Computed values

WTa₂Zr₃C₆ (P1), V_Zr× defect (site 2 of 3), 36-atom cell; DFT (r2SCAN); density of states within about 0.4 eV of the Fermi energy: 0.244 states/eV per atom
ordered In₀.₁₂₅Ga₀.₅Al₀.₃₇₅N (P3m1); hybrid DFT (HSE06); calculated width of the largest electronic gap close to EF: 2.287 eV; calculated gap between the highest occupied and lowest unoccupied levels: 2.287 eV
Al₃Ga₂Zn₂(100) surface (C2/m), 5.7 Å film; DFT-PBEsol; vacuum work function: 4.2 eV
Ru₅FeTi₃Si₃ (Imm2); DFT (r2SCAN); average bond length from Ru to its 8 closest atoms: 2.568 Å
Bi2O2Se (C2/c); MACE-MPA-0 (machine-learned potential); cell volume per atom: 20 Å3/atom [measured: Bi2O2Se (I4/mmm): volume 18.49 Å³/atom (diffraction)]
SrNiTeO6 (P312); PBEsol+DMFT; largest lasting magnetic moment of any d shell in the paramagnetic regime: 0.034 Bohr magnetons; maximum instantaneous local moment of a d shell: 1.175 Bohr magnetons
Mo₄TiS₈Se₂ (Cm), 2D slab, 1 layer; r²SCAN+D3(BJ); cleavage energy Ecl: 0.5 J/m^2
ordered In₀.₅Ga₀.₅S (C2/m); r²SCAN+D3(BJ); calculated Eg: 1.6 eV